{"compound": "FeCo₅", "space_group": "P6̄m2, no. 187", "method": "DFT-PBEsol", "lattice parameter a [Å]": 2.454, "unit-cell edge length c [Å]": 12.04}
{"compound": "Cu", "system": "(110) thin film, about 10 Å thick", "method": "DFT-PBEsol", "lattice parameter a [Å]": 2.517, "unit-cell parameter b [Å]": 3.559, "mean NN distance [Å]": 2.474, "thickness d from the bottommost to the topmost atom [Å]": 8.697}
{"compound": "PtPdSi₂", "space_group": "Pmn2₁, no. 31", "method": "DFT-PBEsol", "lattice parameter a [Å]": 3.559, "unit-cell parameter b [Å]": 5.544, "unit-cell edge length c [Å]": 5.966, "crystallographic density Dx [g/cc]": 10.09, "mean NN distance [Å]": 2.423, "smallest interatomic separation [Å]": 2.414}
{"compound": "B₃P₂As", "space_group": "Imm2, no. 44", "system": "S_As center, 1 in 5", "method": "DFT (r2SCAN)", "lattice parameter a [Å]": 3.242, "unit-cell parameter b [Å]": 9.789, "unit-cell edge length c [Å]": 4.593, "⟨d⟩ from the doped site to its 4 NNs [Å]": 2.015, "relative variation of the volume per atom [%]": -1.132}
{"compound": "TiPtSe₂Te₂", "space_group": "Pm, no. 6", "system": "P_Se center (next to 1 Pt and 2 Ti), 1 in 8", "method": "r2SCAN+D3(BJ)", "lattice parameter a [Å]": 6.227, "unit-cell parameter b [Å]": 3.738, "unit-cell edge length c [Å]": 6.019, "⟨d⟩ from the doped site to its 3 NNs [Å]": 2.437, "relative variation of the volume per atom [%]": -3.835}
{"compound": "Sn₃SSe₅", "system": "free-standing 2D crystal", "method": "DFT-PBEsol", "lattice parameter a [Å]": 3.783, "unit-cell parameter b [Å]": 19.64, "thickness d from the bottommost to the topmost atom [Å]": 3.215}
{"compound": "BN", "space_group": "P6̄m2, no. 187", "system": "Si_N center (site 2 of 2), 1 in 18", "method": "rev-vdW-DF2", "lattice parameter a [Å]": 2.525, "unit-cell edge length c [Å]": 7.404, "⟨d⟩ from the doped site to its 3 NNs [Å]": 1.932, "relative variation of the volume per atom [%]": 15.53}
{"compound": "rhombohedral K₂Sn₂O₃", "method": "DFT-PBE", "lattice parameter a [Å]": 6.147, "unit-cell edge length c [Å]": 14.45, "expt.": "a = 6.001, c = 14.327 Å (single crystal, single-crystal X-ray diffraction)"}
{"compound": "HfTaCN", "space_group": "P1, no. 1", "method": "DFT-PBEsol", "lattice parameter a [Å]": 3.098, "unit-cell parameter b [Å]": 5.395, "unit-cell edge length c [Å]": 8.205}
{"compound": "Zn₆S₂SeTe₃", "space_group": "P3m1, no. 156", "method": "DFT-PBEsol", "lattice parameter a [Å]": 4.066, "unit-cell edge length c [Å]": 20.03}
{"compound": "NiSi", "system": "(001) thin film, about 9 Å thick", "method": "DFT-PBEsol", "lattice parameter a [Å]": 4.469, "unit-cell parameter b [Å]": 4.469, "mean NN distance [Å]": 2.310, "thickness d from the bottommost to the topmost atom [Å]": 7.633}
{"compound": "tetragonal Zn₂TiO₄", "system": "Cu_Zn center (4-fold site), 1 in 8", "method": "DFT-PBE", "lattice parameter a [Å]": 6.079, "unit-cell edge length c [Å]": 8.476, "⟨d⟩ from the doped site to its 4 NNs [Å]": 2.002, "relative variation of the volume per atom [%]": -0.201}
{"compound": "D023 ZrAl₃", "method": "DFT (r2SCAN)", "lattice parameter a [Å]": 3.997, "unit-cell edge length c [Å]": 17.22, "expt.": "a = 4.01, c = 17.29 Å (ZrAl3 type (D0_23))"}
{"compound": "NbV₂WSi₈", "space_group": "Pmmm, no. 47", "system": "Ti_V center, 1 in 4", "method": "DFT-PBE", "lattice parameter a [Å]": 3.208, "unit-cell parameter b [Å]": 6.437, "unit-cell edge length c [Å]": 7.970, "⟨d⟩ from the doped site to its 10 NNs [Å]": 2.634, "relative variation of the volume per atom [%]": 1.274}
{"compound": "RbO", "space_group": "Immm", "method": "DFT (r2SCAN)", "lattice parameter a [Å]": 4.185, "unit-cell parameter b [Å]": 5.995, "unit-cell edge length c [Å]": 7.074, "crystallographic density Dx [g/cc]": 3.797, "mean NN distance [Å]": 2.167, "smallest interatomic separation [Å]": 1.518, "expt.": "a = 4.201 Å (experimental cell quoted from Crystal Structures 1, on the paper's own axes), density 3.8 g/cm³"}
{"compound": "HfZr₃S₈", "space_group": "C222, no. 21", "method": "DFT (r2SCAN)", "lattice parameter a [Å]": 7.163, "unit-cell parameter b [Å]": 11.17, "unit-cell edge length c [Å]": 7.163, "crystallographic density Dx [g/cc]": 4.105, "mean NN distance [Å]": 2.530, "average nearest-neighbor distance around S (CN = 3) [Å]": 2.542}
{"compound": "Ta2N", "space_group": "I41/amd", "method": "DFT-PBEsol", "lattice parameter a [Å]": 4.372, "unit-cell edge length c [Å]": 8.130, "crystallographic density Dx [g/cc]": 16.07, "mean NN distance [Å]": 2.143, "smallest interatomic separation [Å]": 2.143, "expt.": "Ta2N (hexagonal, P63/mmc): density 15600 kg/m³"}
{"compound": "B2 MgSc", "method": "DFT (r2SCAN)", "lattice parameter a [Å]": 3.598, "expt.": "a = 3.597 Å (experiment quoted from Pearson's Handbook)"}
{"compound": "TiSiO₄", "space_group": "C2, no. 5", "system": "N_O center (site 5 of 5), 12.5% N", "method": "DFT-PBEsol", "lattice parameter a [Å]": 5.637, "unit-cell parameter b [Å]": 9.693, "unit-cell edge length c [Å]": 9.173, "⟨d⟩ from the doped site to its 2 NNs [Å]": 1.774, "relative variation of the volume per atom [%]": 1.873}
{"compound": "GaAlN2", "space_group": "P3m1", "method": "DFT (r2SCAN)", "lattice parameter a [Å]": 3.146, "unit-cell edge length c [Å]": 15.27}
{"compound": "HfTi₃C₂N₂", "space_group": "Pm, no. 6", "method": "DFT (r2SCAN)", "lattice parameter a [Å]": 5.341, "unit-cell parameter b [Å]": 3.088, "unit-cell edge length c [Å]": 5.354}
{"compound": "CrO₃", "space_group": "Ama2, no. 40", "method": "PBE+D3(BJ)", "lattice parameter a [Å]": 5.749, "unit-cell parameter b [Å]": 8.478, "unit-cell edge length c [Å]": 4.783, "expt.": "a = 5.74 Å (oC16, on the paper's own axes)"}
{"compound": "Li₂BrCl", "space_group": "Imma, no. 74", "system": "Se_Br center (site 1 of 2), 1 in 8", "method": "DFT-PBEsol", "lattice parameter a [Å]": 7.398, "unit-cell parameter b [Å]": 10.52, "unit-cell edge length c [Å]": 7.479, "⟨d⟩ from the doped site to its 6 NNs [Å]": 2.684, "relative variation of the volume per atom [%]": 0.027}
{"compound": "Zr₂Ti₂Si₃Ge", "space_group": "P1, no. 1", "system": "Ga_Si center (site 2 of 3), 1 in 12", "method": "DFT-PBEsol", "lattice parameter a [Å]": 3.686, "unit-cell parameter b [Å]": 5.176, "unit-cell edge length c [Å]": 7.285, "⟨d⟩ from the doped site to its 9 NNs [Å]": 2.712, "relative variation of the volume per atom [%]": 0.510}